DFT results

Within B3LYP, C5Si4Sn in P3m1 (+1.5% biaxial strain in the (11-20) plane) is found to have a calculated lowest direct band-gap energy E_dir of 3.650 eV. In experiments on unstrained SiC (3C, F-43m), the smallest direct gap is 5.8 eV (X5v-X1c critical point transition, assigned with band calculation, reflectivity). 8H-silicon carbide (+3% biaxial strain in the (10-10) plane) was studied in HSE06@PBE, where its calculated lowest direct band-gap energy E_dir equals 3.783 eV. Within DFT (LDA), Ba2O6SnTi in Fm-3m (+2% biaxial strain in the (001) plane) is found to have a calculated lowest direct band-gap energy E_dir of 2.441 eV. Experimentally, Cu2HgI4 (I-42m) has a band gap of 1.96 eV (film, optical measurement). beta-Cu2HgI4 in I-42m was studied in DFT-PBEsol, where its calculated lowest direct band-gap energy E_dir equals 0.596 eV. Within RPBE, AlGa3In2N6 in P3m1 is found to have a calculated lowest direct band-gap energy E_dir of 0.726 eV. As measured, SSeW (alloy, P63/mmc) has an optical gap of 1.77 eV (1 layer, micro-photoluminescence peak). SSeW in P-3m1 was studied in DFT (LDA), where its calculated lowest direct band-gap energy E_dir equals 1.696 eV. Experiment gives ZnSe (F-43m) a band gap of 2.8 eV (cubic). zinc selenide was studied in GW (G0W0@PBE), where its calculated lowest direct band-gap energy E_dir equals 2.373 eV. Within DFT-PBE, a 2D sheet of antimony(III) telluride is found to have a calculated lowest direct band-gap energy E_dir of 0.807 eV. HfSi5N8 in Pm was studied in GFN1-xTB (tight binding), where its calculated lowest direct band-gap energy E_dir equals 1.830 eV. Within HSE06@PBE, HgMgSe2 in P3m1 (-2.25% uniaxial strain along [1-100], other dimensions held) is found to have a calculated lowest direct band-gap energy E_dir of 1.133 eV. Within DFT (LDA), Cd5S5SeZn in P2 (-3% uniaxial strain along [001]) is found to have a calculated lowest direct band-gap energy E_dir of 0.803 eV. Within PBE0, GeO8Si3 in P2/m is found to have a calculated lowest direct band-gap energy E_dir of 6.170 eV. lanthanum yttrium oxide in P3m1 (+2% biaxial strain in the (0001) plane) was studied in DFT-PBEsol, where its calculated lowest direct band-gap energy E_dir equals 4.221 eV. Within DFT-HSE06, GeO4Si in Cmmm (+1.5% uniaxial strain along [100]) is found to have a calculated lowest direct band-gap energy E_dir of 4.293 eV. CdPbSe2 in R3m was studied in DFT-PBE, where its calculated lowest direct band-gap energy E_dir equals 1.185 eV. Al2O6SrZr in P4/mmm (at 8 GPa) was studied in DFT (LDA), where its calculated lowest direct band-gap energy E_dir equals 2.302 eV. Experiment gives LaAlO3 (R-3c) a band gap of 5.6 eV (single crystal, optical measurement). LaAlO3 in Imma was studied in DFT-PBEsol, where its calculated lowest direct band-gap energy E_dir equals 3.776 eV. Experimentally, LaLuO3 (Pnma) has an optical gap of 5.6 eV (at an unstated temperature, on a single crystal). lanthanum lutetium oxide in P3m1 (+1.6% biaxial strain in the (0001) plane, other dimensions held) was studied in DFT-HSE06, where its calculated lowest direct band-gap energy E_dir equals 6.022 eV. Within GW (G0W0@PBEsol), In2SSe in R3m (at 6 GPa) is found to have a calculated lowest direct band-gap energy E_dir of 1.467 eV. Within HSE06@PBE, AlAs3Ga2 in Imm2 (+4.5% biaxial strain in the (001) plane, other dimensions held) is found to have a calculated lowest direct band-gap energy E_dir of 0.717 eV. TiNiSi in F-43m (-3.6% biaxial strain in the (110) plane) was studied in DFT-r2SCAN, where its calculated lowest direct band-gap energy E_dir equals 1.240 eV. In experiments on unstrained AgBr (phase not stated), the smallest direct gap is 4.44 eV (4.2 K, exciton peak plus binding energy, optical absorption). Within DFT-PBE, AgBr in Fm-3m (on the lattice of AgCl) is found to have a calculated lowest direct band-gap energy E_dir of 2.872 eV. Within rev-vdW-DF2, BiSb3Se2Te4 in Cm (remark: doubtful: the gap is so narrow that the bands may be crossed or inverted) is found to have a calculated lowest direct band-gap energy E_dir of 0.087 eV. Experimentally, SiO2 (P42/mnm) has an optical gap of 8.75 eV (single crystal, 290 K, optical absorption threshold). Within revPBE+D3(BJ), silica in Ima2 is found to have a calculated lowest direct band-gap energy E_dir of 6.039 eV. Within HSE06@PBE, WMoTe4 in P-6m2 is found to have a calculated lowest direct band-gap energy E_dir of 1.355 eV. AsB3GaN3 in Pmm2 (on the lattice of GaB3N3P) was studied in PBE+D3(BJ), where its calculated lowest direct band-gap energy E_dir equals 0.586 eV. Li2O6SbTa in R3 was studied in TPSS, where its calculated lowest direct band-gap energy E_dir equals 3.697 eV. Within DFT-r2SCAN, Li3N in P6/mmm (+3% biaxial strain in the (10-10) plane, other dimensions held) is found to have a calculated lowest direct band-gap energy E_dir of 1.413 eV. Mg2SSe in Cm was studied in DFT-PBEsol, where its calculated lowest direct band-gap energy E_dir equals 2.753 eV. Sn5GeSi10 in P2 (+2% biaxial strain in the (100) plane) was studied in DFT-HSE06, where its calculated lowest direct band-gap energy E_dir equals 0.323 eV. Within DFT-PBE, BiBr8Nb in C2/m is found to have a calculated lowest direct band-gap energy E_dir of 0.421 eV. Experiment gives unstrained In2Ge2O7 (C2/m) a band gap of 4.43 eV. monoclinic indium germanate (+1% uniaxial strain along [001]) was studied in GW (G0W0@PBE), where its calculated lowest direct band-gap energy E_dir equals 3.697 eV.